Calculated properties

Q: What does DFT (r2SCAN) give for V₆WN₇ [R3̄]?
A: The density is 7.859 g/cm³, the mean distance to the nearest neighbour is 2.013 Å, the lattice constant a is 7.757 Å, the lattice constant c is 7.147 Å and the mean distance from the W site to its 6 nearest neighbours is 2.139 Å.

Task: estimate the rev-vdW-DF2 result for Si2CGe [P-6m2] (at 8 GPa).
Answer: density 4.057 g/cm³, mean distance to the nearest neighbour 2.224 Å, shortest distance from Ge to its first shell of neighbours 2.207 Å, longest distance from Ge to its first shell of neighbours 2.242 Å and change in volume -31.70 %

Q: What does DFT (PBEsol) give for fcc Rh?
A: The density is 12.66 g/cm³ and the lattice constant a is 3.779 Å.
In the lab, it shows a density of 12.45 g/cm³ (fcc) and a = 3.805 Å (fcc).

Task: estimate the rev-vdW-DF2 result for MoZrSe₄ [P6̄m2].
Answer: density 6.137 g/cm³, mean distance to the nearest neighbour 2.625 Å, lattice constant a 3.489 Å, lattice constant c 12.91 Å and mean distance from the Se site to its 3 nearest neighbours 2.625 Å

Q: What does rev-vdW-DF2 give for AlBiO₃ [P4mm]?
A: The density is 7.918 g/cm³, the mean distance to the nearest neighbour is 1.940 Å, the lattice constant a is 3.643 Å, the lattice constant c is 4.486 Å and the mean distance from the Al site to its 6 nearest neighbours is 2.007 Å.
Experiment gives AlBiO3 (perovskite, R3c) a density of 8.201 g/cm³ (from unit-cell volume).

Q: What does DFT (PBE) give for WHfSi₄ [Amm2]?
A: The density is 8.626 g/cm³, the mean distance to the nearest neighbour is 2.599 Å, the lattice constant a is 3.955 Å, the lattice constant b is 3.449 Å, the lattice constant c is 13.40 Å and the mean distance from the Hf site to its 10 nearest neighbours is 2.783 Å.

Q: What does DFT (PBE) give for ordered Sr₂AlTa₀.₅Nb₀.₅O₆ [I4/mmm]?
A: The density is 5.855 g/cm³, the mean distance to the nearest neighbour is 2.100 Å, the lattice constant a is 5.599 Å and the mean distance from the Sr site to its 12 nearest neighbours is 2.803 Å.

Q: What does DFT (r2SCAN) give for Rh2Sb [Fm-3m]?
A: The density is 10.10 g/cm³, the mean distance to the nearest neighbour is 2.596 Å, the lattice constant a is 5.995 Å and the mean distance from the Sb site to its 8 nearest neighbours is 2.596 Å.

Task: estimate the DFT (r2SCAN) result for PtK₂C₂ [P3̄m1].
Answer: density 4.155 g/cm³, mean distance to the nearest neighbour 2.105 Å, lattice constant a 5.137 Å, lattice constant c 5.198 Å and mean distance from the K site to its 9 nearest neighbours 3.258 Å
When it is measured, a = 5.123 Å (298 K, neutron powder diffraction).

Q: What does DFT (PBE) give for HgCu₃C [Pm3̄m] (under biaxial strain of +1.2% in the (001) plane)?
A: The density is 10.25 g/cm³, the mean distance to the nearest neighbour is 2.173 Å, the shortest distance from Cu to its first shell of neighbours is 1.985 Å, the longest distance from Cu to its first shell of neighbours is 2.028 Å and the strain normal to the (001) plane is -0.963 %.

Q: What does DFT (PBEsol) give for Sn₂AuPd₅ [Amm2]?
A: The density is 12.49 g/cm³, the mean distance to the nearest neighbour is 2.783 Å, the lattice constant a is 4.629 Å, the lattice constant b is 5.723 Å, the lattice constant c is 9.699 Å and the mean distance from the Pd site to its 12 nearest neighbours is 2.832 Å.

Q: What does PBE+D3(BJ) give for ReHf₃S₈ [P6̄m2]?
A: The density is 6.647 g/cm³, the mean distance to the nearest neighbour is 2.512 Å, the lattice constant a is 3.436 Å, the lattice constant c is 23.90 Å and the mean distance from the Hf site to its 6 nearest neighbours is 2.541 Å.

Task: estimate the DFT (PBEsol) result for PtAs2 [Pa-3].
Answer: density 10.70 g/cm³, mean distance to the nearest neighbour 2.451 Å, lattice constant a 5.983 Å and mean distance from the As site to its 4 nearest neighbours 2.479 Å
Experiment gives it a density of 10.602 g/cm³ and a = 5.95 Å (C2 (pyrite type), diffraction).

Task: estimate the DFT (LDA) result for TaGeC₂ [P3m1] (P3m1 ordered phase, 12% dissimilar pairs).
Answer: density 9.120 g/cm³, mean distance to the nearest neighbour 2.000 Å, lattice constant a 3.262 Å and lattice constant c 21.94 Å

Task: estimate the DFT (PBE) result for TaCuO₃ [R3̄c].
Answer: density 8.576 g/cm³, mean distance to the nearest neighbour 2.016 Å, lattice constant a 5.233 Å, lattice constant c 14.33 Å and mean distance from the Cu site to its 6 nearest neighbours 2.452 Å

Task: estimate the DFT (PBE) result for wurtzite AlP [P6₃mc].
Answer: density 2.304 g/cm³, mean distance to the nearest neighbour 2.382 Å, lattice constant a 3.888 Å, lattice constant c 6.382 Å and mean distance from the Al site to its 4 nearest neighbours 2.385 Å
When AlP (cubic, F-43m) is measured, the density is 2.4 g/cm³ (300 K).

Task: estimate the DFT (PBE) result for Rb3CsCl3I [Pm-3m] (+2% uniaxial strain along [110]).
Answer: density 2.942 g/cm³, mean distance to the nearest neighbour 3.514 Å, shortest distance from Cl to its first shell of neighbours 3.514 Å, longest distance from Cl to its first shell of neighbours 3.536 Å and mean transverse strain -0.641 %

Q: What does DFT (PBE) give for ordered Cs₀.₅Rb₀.₅ [P4/mmm]?
A: The density is 1.781 g/cm³, the mean distance to the nearest neighbour is 5.109 Å and the shortest distance from Cs to its first shell of neighbours is 5.109 Å.

Task: estimate the DFT (PBEsol) result for BaPdCdGa2 [P4/nmm].
Answer: density 7.335 g/cm³, mean distance to the nearest neighbour 2.788 Å, lattice constant a 4.533 Å, lattice constant c 10.92 Å and mean distance from the Ba site to its 17 nearest neighbours 3.520 Å

Task: estimate the DFT (PBEsol) result for SnSi₂ [P3̄m1].
Answer: density 4.057 g/cm³, mean distance to the nearest neighbour 2.451 Å, lattice constant a 3.989 Å, lattice constant c 10.39 Å and mean distance from the Sn site to its 4 nearest neighbours 2.697 Å

Task: estimate the DFT (LDA) result for RuCu₂Ti₃ [Pmmn].
Answer: density 7.544 g/cm³, mean distance to the nearest neighbour 2.507 Å, lattice constant a 3.072 Å, lattice constant b 9.275 Å, lattice constant c 5.743 Å and mean distance from the Ru site to its 13 nearest neighbours 2.732 Å

Task: estimate the DFT (PBE) result for Pb2SiGe3 [P3m1].
Answer: density 6.259 g/cm³, mean distance to the nearest neighbour 2.625 Å, lattice constant a 4.329 Å, lattice constant c 10.80 Å and mean distance from the Pb site to its 4 nearest neighbours 2.719 Å

Task: estimate the DFT (PBEsol) result for Rh₂FeMn [P4/mmm].
Answer: density 10.09 g/cm³, mean distance to the nearest neighbour 2.564 Å, lattice constant a 3.005 Å, lattice constant c 5.773 Å and mean distance from the Rh site to its 12 nearest neighbours 2.694 Å

Task: estimate the DFT (PBE) result for ordered Hf₀.₂₅Zr₀.₂₅Ti₀.₅S₂ [Pm].
Answer: density 4.489 g/cm³, mean distance to the nearest neighbour 2.492 Å, lattice constant a 6.472 Å, lattice constant b 3.730 Å, lattice constant c 10.01 Å and β of the conventional cell 107.8 °